First-principles data

Ti-Nb-Ru-Al compound TiNb2Ru5Al2 [P4/mmm]
functional: PBEsol
DOS near EF (about ±0.2 eV): 0.445 states/eV per atom
arithmetic mean of the Voigt and Reuss shear moduli: 110.7 GPa
Young's modulus E in the Hill approximation: 286.7 GPa
second-order elastic constant C11: 398.3 GPa
second-order elastic constant C12: 143.8 GPa
second-order elastic constant C13: 153.9 GPa

Mg3CdO4 [Cmmm]
functional: AM05
cell volume per atom: 10.5 Å³/atom

lead cadmium tin selenide (Pb2CdSnSe4) [R3m], [0001] axis strained uniaxially by +1.6%
functional: AM05
cell volume per atom: 27.1 Å³/atom

C2GeSTi4 [P-6m2]
functional: PBEsol
remark: doubtful
phonon-limited resistivity along the c axis at room temperature: 33.77 μΩ cm

orthorhombic Ag2Se
functional: optB88-vdW
calculated band gap: 0.00 eV
observed: band gap = 0.07 eV (approximate)

AgSn2Te3 [Immm]
functional: LDA
cell volume per atom: 27.6 Å³/atom

cesium sodium iodide (CsNaI2) [P4/nmm]
functional: PET-MAD-S 1.6 (machine-learned potential)
remark: without LO-TO splitting
highest optical phonon frequency at Γ: 186 cm-1

Pt2Ni2AgIrAl6 [I4mm]
functional: v2-sregTM
DOS near EF (about ±0.4 eV): 0.337 states/eV per atom

cubic double perovskite Ba2O6WZn, ε_biax = +3.6% in the (110) plane
functional: PET-OMAD-S (machine-learned potential)
remark: without LO-TO splitting
highest optical phonon frequency at Γ: 768 cm-1
observed: unstrained Ba2O6WZn (Fm-3m): highest zone-centre phonon = 822 cm⁻¹ (powder, Raman)

MoP [P-6m2], +0.75% shear strain between [11-20] and [1-100]
functional: PBEsol
electron-phonon coupling parameter: 0.268
mean free path le of conduction electrons at room temperature: 11.21 nm

AsP2SeY4 [P2/m], ε_biax = -0.75% in the (001) plane
functional: r2SCAN
longest Se–neighbour distance in the first coordination sphere: 2.928 angstrom
out-of-plane strain normal to (001): 0.547 %

sodium lanthanum selenide (NaLaSe2) [R-3m]
functional: LDA
cell volume per atom: 26.6 Å³/atom